DFT results

Calculations on K2NiS2 (Immm) (start: r²SCAN) with G₀W₀@r2SCAN yield a lowest direct QP gap from one-shot GW starting from r2SCAN of 2.31 eV and a direct QP gap minus fundamental QP gap (G_0W_0 from r2SCAN) of 0.36 eV.
Calculations on KCd(CO3)F (P-6c2) with G₀W₀@r2SCAN yield a lowest direct QP gap from one-shot GW starting from r2SCAN of 6.25 eV and a direct QP gap minus fundamental QP gap (G_0W_0 from r2SCAN) of 0.00 eV. Measurements on KCd(CO3)F (P-6m2) find an optical gap of 5.11 eV (powder, diffuse reflectance).